DFT results

r²SCAN+rVV10 gives trigonal rubidium copper sulfide (RbCu3S2) (space group P-3m1) a volume of 23.9 Å³/atom.

r²SCAN+rVV10 gives orthorhombic thorium tin germanide (ThSnGe) (space group Cmcm) a volume of 25.5 Å³/atom.

r²SCAN+rVV10 predicts that rhombohedral Ti7Sn4 intermetallic (space group R-3m) has a volume of 19.0 Å³/atom.

revTPSS predicts that hexagonal Pd2Ge (space group P-62m) has a volume of 14.6 Å³/atom.

r²SCANh predicts that monoclinic Cu16Al16TeSe16S15 (space group C2) has a volume of 20.2 Å³/atom.

DFT-PBEsol gives tetragonal Y7TaPd40Sn8 intermetallic (space group I4/mmm) a volume of 17.4 Å³/atom.

DFT-r2SCAN gives tetragonal gold dioxide (space group P42/mnm) a volume of 11.8 Å³/atom.

r²SCAN+U predicts that cubic cesium hexafluoromanganate(IV) (space group Fm-3m) has a volume of 19.9 Å³/atom.

DFT-r2SCAN predicts that Ag16Hg8MoSi7O32 (space group P2) has a volume of 14.6 Å³/atom.

DFT-r2SCAN predicts that CuCd2AlSeS3 (space group Cm) has a volume of 22.4 Å³/atom.

r²SCAN+rVV10 gives orthorhombic dichromium phosphide (space group Imm2) (treated as non-magnetic) a volume of 11.3 Å³/atom. Experiment gives Cr2P (Imm2) a volume of 12.10 Å³/atom (diffraction).

DFT-r2SCAN predicts that rhombohedral CsGa7 intermetallic (space group R-3m) has a volume of 23.0 Å³/atom. As measured, it has a volume of 22.97 Å³/atom (diffraction).